Computed values

Ti4TaIr in C2/m by r2SCAN -> net magnetic moment μ 0.00 Bohr magnetons per atom
tetradymite (Bi2Te2S) by a fit to the RPA's screening (on r²SCAN's bands) -> screening parameter 1.17 Å⁻¹
Ni2AlO2(BO3) in Pbam, No. 55, (201) slab by r²SCAN+U -> specific surface energy 1.29 J/m²
CaZn2Al2(110) in I4/mmm, No. 139 by r2SCAN -> vacuum work function 3.91 eV
CaNi2F6 in Pbcn by HSE06 -> calculated minimum vertical gap between the valence and conduction bands 6.29 eV
ScRhO3(110) in P21/c, No. 14 by r2SCAN (remark: may be polar) -> specific surface energy 2.11 J/m²
kusachiite (copper bismuthate) by PBEsol -> maximum local magnetic moment 0.50 μ_B, μ0M 0.00 T, energy change from FM to the most stable non-FM ordering -26 meV per magnetic atom [measured: ordered moment = 0.93 μB (for Cu, 1.5 K, neutron powder diffraction)]
ordered Hf0.5Ti0.5C(10-14) in R-3m, No. 166 by r2SCAN (remark: on (10−14), with the saddle 0.46 eV below the gas) -> DFT-r2SCAN reaction barrier for H2O dissociation starting from the free molecule and clean surface 0.00 eV